First-principles data

Ti2TaGe (P4/mmm) by DFT-PBEsol -> ΔEf -0.42 eV atom⁻¹
rhombohedral intermetallic BaIrRhCu (R3m, No. 160) by DFT (LDA) (remark: doubtful: it includes the strain energy of another functional's geometry) -> ΔEf -0.01 eV atom⁻¹
trigonal CGe3Sn2 (P3m1, No. 156) by MACE-MPA-0 (machine-learned potential) -> ΔEf 0.38 eV atom⁻¹
hexagonal intermetallic MgLaCu2 (P63/mmc, No. 194) by r2SCAN+SOC (remark: doubtful: it includes the strain energy of another functional's geometry) -> ΔEf -0.15 eV atom⁻¹
Tl5In3Zr2Te8 (P1) by SOGGA11 (remark: doubtful: it includes the strain energy of another functional's geometry) -> ΔEf -0.55 eV atom⁻¹
tetragonal intermetallic BaIrPdIn2 (P4/nmm, No. 129) by r2SCAN+SOC (remark: doubtful: it includes the strain energy of another functional's geometry) -> ΔEf -0.50 eV atom⁻¹
monoclinic ordered Hf0.5Zr0.5SnS4 (C2/m, No. 12) by PET-MAD-S 1.6+D3(BJ) (machine-learned potential) -> ΔEf -1.21 eV atom⁻¹
tetragonal intermetallic Nb5Cu (P4/mmm, No. 123) by PET-OMat-S (machine-learned potential) -> ΔEf 0.05 eV atom⁻¹
tetragonal CdCuP4Si2 (I-4, No. 82) by DFT-r2SCAN -> ΔEf -0.19 eV atom⁻¹
Ba5P3 (P63/mcm) by DFT-PBEsol -> ΔEf -0.94 eV atom⁻¹
Al2Se5 (C2/m), sheet, 1 layer by DFT (LDA) (remark: doubtful: it includes the strain energy of another functional's geometry) -> ΔEf -0.53 eV atom⁻¹
rhombohedral intermetallic PtCu3 (R-3m, No. 166) by N12 (remark: doubtful: it includes the strain energy of another functional's geometry) -> ΔEf -0.07 eV atom⁻¹; vs experiment: PtCu3 (Pm-3m): formation enthalpy = -43.2 kJ/mol
tetragonal O7Si2Y2 (P43212, No. 96) by DFT-HSE06 -> ΔEf -3.37 eV atom⁻¹
trigonal AlAs2Ga2N (P3m1, No. 156) by MACE-MPA-0 (machine-learned potential) -> ΔEf -0.23 eV atom⁻¹
Ta4Nb2V (P21/m) by DFT-r2SCAN (remark: doubtful: it includes the strain energy of another functional's geometry) -> ΔEf 0.04 eV atom⁻¹
tetragonal intermetallic Ga6Sn (P4/nbm, No. 125) by PET-MAD-S 1.6 (machine-learned potential) (remark: doubtful: it relaxed to a cell whose proportions differ from the given one's by over 8%) -> ΔEf 0.12 eV atom⁻¹
tetragonal intermetallic Mg6RhAg (I4/mmm, No. 139) by optB86b-vdW (remark: doubtful: it includes the strain energy of another functional's geometry) -> ΔEf -0.20 eV atom⁻¹
monoclinic ordered Cd0.8Mg0.2S0.6Te0.4 (Cm, No. 8) by SevenNet-0 (machine-learned potential) -> ΔEf -0.67 eV atom⁻¹
Cd2ZnTe3 (C2) by DFT-r2SCAN -> ΔEf -0.56 eV atom⁻¹
Cu4MnSe4 (I-42m) by optPBE-vdW (remark: doubtful: it includes the strain energy of another functional's geometry) -> ΔEf -0.22 eV atom⁻¹
hexagonal LaCl3 (P63/m) by DFT-PBEsol -> ΔEf -2.50 eV atom⁻¹; vs experiment: formation enthalpy = -1071 kJ/mol, or -2.774 eV/atom (298 K, evaluated from experimental literature data)
monoclinic MoNb2S5Se (Cm, No. 8) by r2SCAN+D3(BJ) -> ΔEf -1.15 eV atom⁻¹
tetragonal AlBiHfPt2Zr (I-4, No. 82) by DFT-r2SCAN -> ΔEf -1.01 eV atom⁻¹
xenotime-type O4PSc by r2SCAN+rVV10 (remark: doubtful: it includes the strain energy of another functional's geometry) -> ΔEf -3.27 eV atom⁻¹
tetragonal intermetallic Zr4NiZn3 (P4/mmm, No. 123) by SCAN+rVV10 (remark: doubtful: it includes the strain energy of another functional's geometry) -> ΔEf -0.35 eV atom⁻¹
Ag4SiGeS6 (P21) by DFT-PBEsol -> ΔEf -0.30 eV atom⁻¹
orthorhombic ordered Hf0.75Ti0.25O2 (Immm, No. 71) by DFT-HSE06 -> ΔEf -3.48 eV atom⁻¹
cubic Hf6PdSb (hafnium palladium antimonide) (Pm-3, No. 200) by RPA@r2SCAN -> ΔEf -0.26 eV atom⁻¹
monoclinic HgPb2Se2SnTe2 (P2/m, No. 10) by DFT (LDA) (remark: doubtful: it includes the strain energy of another functional's geometry) -> ΔEf -0.30 eV atom⁻¹
palmierite-type O8Sr3V2 by optB88-vdW (remark: doubtful: it includes the strain energy of another functional's geometry) -> ΔEf -3.31 eV atom⁻¹
orthorhombic Na3Ca2TaO6 (sodium calcium tantalum oxide) (Fddd, No. 70) by DFT (LDA) (remark: doubtful: it includes the strain energy of another functional's geometry) -> ΔEf -2.84 eV atom⁻¹
tetragonal ordered Sr0.8Ca0.2S (I4/mmm, No. 139) by BLYP (remark: doubtful: it includes the strain energy of another functional's geometry) -> ΔEf -2.25 eV atom⁻¹